Simulation summary

According to r2SCAN, InCuFe₂S₄ in I4̄2m has a computed band gap of 0.00 eV.

According to PBEsol+DMFT, Cd₄Cu₂S₅O in C2/m (at a pressure of 10 GPa) has a computed band gap of 0.00 eV.

According to r2SCAN, NdGa₂Sb in P4/mmm has a computed band gap of 0.00 eV.

According to rev-vdW-DF2, beta-InSe in P6₃/mmc ((0001) plane strained biaxially by +2%, remaining dimensions unchanged) has a computed band gap of 0.00 eV. In experiments on InSe (P63/mmc), the band gap is 1.34 eV (as the energy of the lowest free exciton, at 17 K, by optical absorption, on a single crystal).

According to vdW-DF-C09, GeSe₃ in P2₁/m ((001) in-plane biaxial strain of +0.8%) (remark: doubtful: the gap is so narrow that the bands may be crossed or inverted) has a computed band gap of 0.03 eV. As measured, GeSe3 (amorphous) has an optical gap of 2.12 eV (film, evaporated, annealed at 250 C, Tauc plot).

According to HISS, YSO in C2/m (ordered Cm structure with 54% unlike-atom pairs) has a computed band gap of 4.23 eV.

According to HSE06, NiIn₂SnO₆ in R3 has a computed band gap of 2.78 eV.

At the LDA level, zeta′-Au₅Sn (strained +1.5% in shear between [0001] and [11̄00]) shows a computed band gap of 0.00 eV. When unstrained Au5Sn (R32) is measured, the band gap is 0 eV (a metal, no gap).

At the evGW0@r2SCAN level, Y₄GaAlN₆ in C2/m (at the lattice parameters of Y₄GaScN₆) shows a computed band gap of 1.68 eV.

At the optB88-vdW level, Ca2Au2Ga3Al in Cm (+2.4% uniaxial strain along [100]) shows a computed band gap of 0.00 eV.

According to HSE06, InAu₂Sb in P4/mmm (+1% axial strain along [100] at fixed cross-section) has a computed band gap of 0.00 eV.

According to HSE06, Nb4Ir4Ga2BiSb in I-4 (+6.75% shear strain between [110] and [001]) has a computed band gap of 0.98 eV.

At the HSE06+D3 level, C18H10Cl2O2S2 in P-1 (at 3 GPa) shows a computed band gap of 1.89 eV. When C18H10Cl2O2S2 (P-1) at ambient pressure is measured, the optical gap is 2.08 eV (295 K, optical spectroscopy).

At the HSE06 level, AgNi₈CuSn₂ in P3m1 shows a computed band gap of 0.00 eV.

At the WC level, Ru₂As₂TeSe in P1̄ (at a pressure of 2 GPa) shows a computed band gap of 0.73 eV.

According to HSE06, Na₃AuTe₂ in I4₁32 (+1.2% strain applied along the [111] axis) has a computed band gap of 2.92 eV.